DFT results

Task: estimate the r²SCAN result for K2PbSeTe (P21/m).
Answer: conduction-band effective mass 0.40 m_e

Q: What does MACE-MPA-0 (machine-learned potential) give for NdZnAsO (P4/nmm)?
A: The volume is 18.3 A^3/atom.

Q: What does MACE-MPA-0 (machine-learned potential) give for Cd substituting for La in La2CuO4 (Cmce) (1 in 8)?
A: The substitution energy is 6.38 eV.

Q: What does GGA-PBEsol give for neutral Pt on the Pd site in PtPdIn (C2/m) (periodic cell with 36 atoms)?
A: The density of electronic states g(E) within roughly 0.4 eV on either side of the Fermi level is 0.372 states/eV per atom.

Q: What does MS1 give for BiSbSSe$_2$ (P2/m) (remark: doubtful: it includes the strain energy of another functional's geometry)?
A: The excess enthalpy over a mechanical mixture of R$\bar{3}$m Bi$_2$SSe$_2$ and R$\bar{3}$m Sb$_2$SSe$_2$ is 1.360 meV/atom.

Task: estimate the r2SCAN+SOC result for the (11$\bar{2}$0) face of hafnium indium carbide (R3m) (6.6 Å thick film) (remark: doubtful: it includes the strain energy of another functional's geometry).
Answer: surface formation energy 2.22 J/m2

Task: estimate the r²SCAN result for Sn on the Mn site (5-fold site) in Mn$_4$N$_3$ (I4/mmm) (1/20 substitution).
Answer: density of electronic states g(E) within roughly 0.4 eV on either side of the Fermi level 0.362 states/eV per atom, spin polarization around the Fermi energy 37.99 %, net magnetic moment of the simulation cell (spin only) 0.445 μB and largest local spin magnetic moment μ$_{spin}$ 3.663 μB

Task: estimate the HSE result for the (10-11) surface of Ta6Co7 (R-3m) (4.1 Å film).
Answer: work function 3.83 eV

Experiment gives BiInS3 (Pnma) a band gap of 1.3 eV (film, 500 nm, optical absorption).
Q: What does SG4 give for the (001) surface of BiInS3 (Pnma) (6.5 Å film)?
A: The computed band-gap energy is 1.97 eV.

Task: estimate the MACE-MPA-0 (machine-learned potential) result for NbW$_2$Ge$_2$Si$_4$ (I4mm).
Answer: single-crystal elastic constant C44 142.7 GPa, ν (Hill average) 0.228, longitudinal wave velocity of the polycrystalline aggregate 6.860 km s⁻¹, transverse elastic wave velocity in the polycrystal 4.073 km s⁻¹ and Θ$_D$ (elastic) 552.5 K

Q: What does SevenNet-l3i5 (machine-learned potential) give for CdZn$_2$HgTe$_4$ (I$\bar{4}$)?
A: The volume is 32.9 A^3/atom.

Task: estimate the r²SCAN result for the (110) face of Ti$_2$Nb$_3$N$_5$ (I4/mmm) (4.3 Å thick film).
Answer: surface formation energy 1.32 J/m2

Q: What does PBEsol+DMFT give for a neutral Ni vacancy (site 4 of 4) in Mn$_2$PtNi$_9$ (Cmmm) (periodic cell with 24 atoms)?
A: The largest long-lived d-shell local moment in the paramagnetic state is 3.597 μB and the instantaneous d-shell moment (maximum over sites) is 3.745 μB.

Q: What does WC give for Cd on the Ag site (2-fold site) in silver antimony disulfide (P$\bar{1}$) (1/8 substitution) (remark: doubtful: it includes the strain energy of another functional's geometry)?
A: The substitution energy is 0.08 eV.

Task: estimate the HSE result for the (11$\bar{2}$0) face of InAl$_3$As$_2$Sb$_2$ (P3m1) (4.2 Å thick film).
Answer: computed smallest direct gap 2.355 eV

Q: What does HSEsol give for Ti$_3$Ru$_2$Cu (P4/mmm)?
A: The density of electronic states g(E) within roughly 0.2 eV on either side of the Fermi level is 0.525 states/eV per atom.

Task: estimate the LDA+SOC result for Li$_8$PtO$_6$ (R$\bar{3}$).
Answer: computed widest band gap in the vicinity of the Fermi level 2.211 eV and computed gap between the highest occupied and lowest unoccupied levels 2.211 eV

Q: What does r²SCAN give for the (100) surface of SrMgPdGe2 (I-4m2) (8.6 Å film)?
A: The surface formation energy is 1.04 J/m2.

Task: estimate the HSEsol result for the (001) face of Rb$_2$CdO$_2$ (Pbcn) (9.4 Å thick film).
Answer: ionisation energy 4.00 eV

Task: estimate the r²SCAN result for magnesium pyrovanadate (C2/m).
Answer: computed widest band gap in the vicinity of the Fermi level 2.863 eV and computed gap between the highest occupied and lowest unoccupied levels 2.863 eV

Task: estimate the HSE06+D3(BJ) result for Cu$_4$As$_4$ClF$_{19}$ (P1) (remark: not the ground state).
Answer: computed gap between the highest occupied and lowest unoccupied levels 4.081 eV and largest local spin magnetic moment μ$_{spin}$ 0.842 μB

Task: estimate the GGA-PBEsol result for Ga substituting for Al (site 2 of 3) in In2Al3P5 (Cm) (1 in 9).
Answer: computed widest band gap in the vicinity of the Fermi level 1.448 eV and computed gap between the highest occupied and lowest unoccupied levels 1.448 eV

Task: estimate the GGA-PBEsol result for the (010) face of PdGa$_3$Sn (P2$_1$/m) (3.9 Å thick film).
Answer: computed band-gap energy 0.00 eV

Q: What does PBEsol+D3 give for AlInO3 (C2/m) (remark: doubtful: it includes the strain energy of another functional's geometry)?
A: The heat of formation is -2.35 eV atom⁻¹.

Task: estimate the HSE result for Ta on the Hf site in Hf$_3$V$_2$Ge$_3$ (P6$_3$/mcm) (1/12 substitution).
Answer: density of electronic states g(E) within roughly 0.4 eV on either side of the Fermi level 0.411 states/eV per atom

Task: estimate the r²SCAN result for V$_2$AlN (R$\bar{3}$m).
Answer: a-axis lattice constant 2.856 Å and lattice parameter c 19.95 Å

Task: estimate the SCAN+rVV10 result for Ba$_2$SrCaO$_4$ (P4/mmm).
Answer: heat of formation -2.92 eV atom⁻¹

Task: estimate the r²SCAN result for the (100) face of Hf$_5$N$_4$ (I4/m) (10.6 Å thick film).
Answer: work function 2.79 eV

Q: What does HSE give for Hf$_3$ZrMo$_4$Si$_4$ (Pm) (remark: doubtful: it includes the strain energy of another functional's geometry)?
A: The excess enthalpy over a mechanical mixture of Pnma HfMoSi and Pnma ZrMoSi is 0.095 meV/atom.

Q: What does EAM (force field) give for Mo$_5$Ag (C2/m) (remark: without LO-TO splitting)?
A: The top zone-centre optical mode is 266 1/cm.

Q: What does LDA give for a neutral C vacancy in Ti2CGe MAX phase (P63/mmc) (32-atom cell, from the pure elements) (remark: doubtful: it includes the strain energy of another functional's geometry)?
A: The formation energy is 3.18 eV.

Task: estimate the TASK result for the (100) face of PdAg$_3$ (Pmmn) (4.7 Å thick film).
Answer: work function 4.29 eV